Computed values

Crystal & Space group & Case & observed & Theory & Remark & Result \\
\hline
C9H5N & P-1 & (010) plane strained biaxially by +1.5% & - & r²SCAN+D3(BJ) & - & unit-cell edge length a 3.816 angstrom; length of lattice vector b 8.786 angstrom; lattice parameter c 10.31 angstrom; D_calc 1.269 g/cm3; average nearest-neighbor distance ⟨d_NN⟩ 1.147 angstrom; shortest bond length from H to its first coordination sphere 1.079 angstrom \\
ZnTe & P63/mmc & - & ZnTe (F-43m): volume = 28.22 Å³/atom (diffraction) & DFT-r2SCAN & - & atomic volume 24 Å³ per atom \\
Zn5SnSe3TeS2 & Cm & - & - & DFT-PBEsol & - & formation energy -0.4 eV per atom \\
Bi2In3Au9Sb & R3 & pressurized to 4 GPa & - & DFT-r2SCAN & - & volumetric change -4.514 % \\
VTiO4 & Pmc21 & - & - & DFT-r2SCAN & - & atomic volume 11 Å³ per atom \\
CrGd2O6 & I-42m & - & - & CHGNet 0.3.0 (machine-learned potential) & without LO-TO splitting & highest phonon wavenumber at q = 0 (without LO–TO splitting) 857 cm^-1 \\
CrAlF6 & Fm-3m & - & - & Hartree-Fock & - & magnetic moment per atom 0.4 Bohr magnetons per atom \\
SrIn2CaCl6 & R3 & - & - & DFT-PBEsol & - & formation energy -1.8 eV per atom \\